- BaSr₂Mg₂As₄ in C2/m: r2SCAN+SOC volume 27.7 Å³/atom
- PbPtWO₆ in P312: DFT-HSE06 volume 14.2 Å³/atom
- Gd₂Si₂O₇ in C2/m, biaxial ε∥ = +0.75%, (100) plane: DFT-HSE06 volume 13.6 Å³/atom; vs lab value: unstrained Gd2Si2O7 (P-1): volume = 12.29 Å³/atom (diffraction)
- Ta₆AlGe in Pm-3: BEEF-vdW volume 17.5 Å³/atom
- Mg₂ScWO₆ in R3: DFT-HSE06 volume 10.8 Å³/atom
- LiIBr2 in P63/mmc: DFT-HSE06 volume 31.9 Å³/atom
- H₄SnNCl₃ in R3: MACE-MPA-0 (machine-learned potential) volume 20.1 Å³/atom
- tetragonal LaVO₄ in I4₁/amd: AM05 volume 15.2 Å³/atom; vs lab value: LaVO4 (P21/c): volume = 13.91 Å³/atom (diffraction)
- SrCu₂SiS₃Se in P1, biaxial ε∥ = +1.6%, (001) plane: PET-OMat-S (machine-learned potential) volume 22.0 Å³/atom
- Hf₄N₃O in Cmmm: DFT-HSE06 volume 11.6 Å³/atom
- GaNbO4 in F-43m: optB88-vdW volume 25.8 Å³/atom; vs lab value: GaNbO4 (C2): volume = 12.59 Å³/atom (diffraction)
- CsCl-type RhIn: r2SCAN+SOC volume 16.4 Å³/atom; vs lab value: volume = 16.32 Å³/atom (diffraction)
- BaSbO3 in R3: DFT-PBEsol volume 16.9 Å³/atom
- ScPdCuSn in F-43m: DFT-HSE06 volume 17.0 Å³/atom
- Ag2BaSrSb2 in P-4m2: SevenNet-l3i5 (machine-learned potential) volume 34.2 Å³/atom
- LaInO₃ in P6₃/mmc, uniaxial strain ε = -1% along [11-20]: DFT-r2SCAN volume 15.7 Å³/atom; vs lab value: unstrained LaInO3 (Pnma): volume = 13.97 Å³/atom (295 K, diffraction)
- Al₂Te₃ in I4₁md: DFT (LDA) volume 33.6 Å³/atom
- PbHgSnS₃ in P3m1: vdW-DF2 volume 27.1 Å³/atom
- ZrSn₃Se₈ in P2/m: DFT (LDA) volume 24.7 Å³/atom
- InPbTe in R-3m: rVV10 volume 39.5 Å³/atom
- CaAl2Bi2 in R-3m: DFT-r2SCAN volume 30.4 Å³/atom
- AlSiS in R-3m: r2SCAN+rVV10 volume 21.4 Å³/atom
- CdIn₂GeSb₄ in I-42m: PET-OMat-S+D3(BJ) (machine-learned potential) volume 33.3 Å³/atom
- TaPd₂Ni in P4/mmm, biaxial ε∥ = -2.4%, (001) plane: DFT-HSE06 volume 13.9 Å³/atom
- FeB-type TiB: PET-OMat-S (machine-learned potential) volume 10.7 Å³/atom; vs lab value: volume = 10.67 Å³/atom (diffraction)
- Nb₂Pd in Fmmm, biaxial ε∥ = -0.5%, (100) plane: HSE12s volume 16.5 Å³/atom
- La3AuN3 in P4/mmm: BEEF-vdW volume 18.8 Å³/atom
- Ba₂LaTaO₆ in C2/m: MACE-MPA-0 (machine-learned potential) volume 16.6 Å³/atom
- TaNbPd in P4/nmm: PET-MAD-S 1.6 (machine-learned potential) volume 17.0 Å³/atom
- MgZr2Ge in P4/mmm: MS2 volume 19.5 Å³/atom
- BeSe in P63/mmc: DFT-HSE06 volume 14.6 Å³/atom
- TaNbPt₁₀ in C2/m: DFT-HSE06 volume 15.4 Å³/atom